We ran DFT (r2SCAN) on CaYCo (space group #12) and found that its volume per atom is 27.4 Å³/atom. When RbU2O5F (space group #123) is calculated with r2SCAN+U, the volume per atom is 17.9 Å³/atom. When ScCuAl (space group P-62m) is calculated with DFT (r2SCAN), the volume per atom is 16.5 Å³/atom. When MoCoGe (space group #62) is calculated with DFT (r2SCAN), the volume per atom is 13.3 Å³/atom. When VMn2Rh3 (space group #47) is calculated with DFT (r2SCAN), the volume per atom is 13.7 Å³/atom. When Zr3AuC (space group #63) is calculated with DFT (r2SCAN), the volume per atom is 18.1 Å³/atom. We ran DFT (r2SCAN) on GaTi5S8 (space group #8) and found that its volume per atom is 18.8 Å³/atom. When Y6As3PS2 (space group #12) is calculated with DFT (r2SCAN), the volume per atom is 23.2 Å³/atom. We ran DFT (r2SCAN) on ErCoH6 (space group #166) and found that its volume per atom is 7.1 Å³/atom. When EuRhH5 (space group #19) is calculated with DFT (r2SCAN), the volume per atom is 9.8 Å³/atom. We ran r2SCAN+rVV10 on La6PSe2S3 (space group #12) and found that its volume per atom is 26.6 Å³/atom. We ran r2SCAN+rVV10 on C14H18F2N6O6 (space group #2) and found that its volume per atom is 8.7 Å³/atom. Measurements on it find a volume of 9.21 Å³/atom (100 K, diffraction).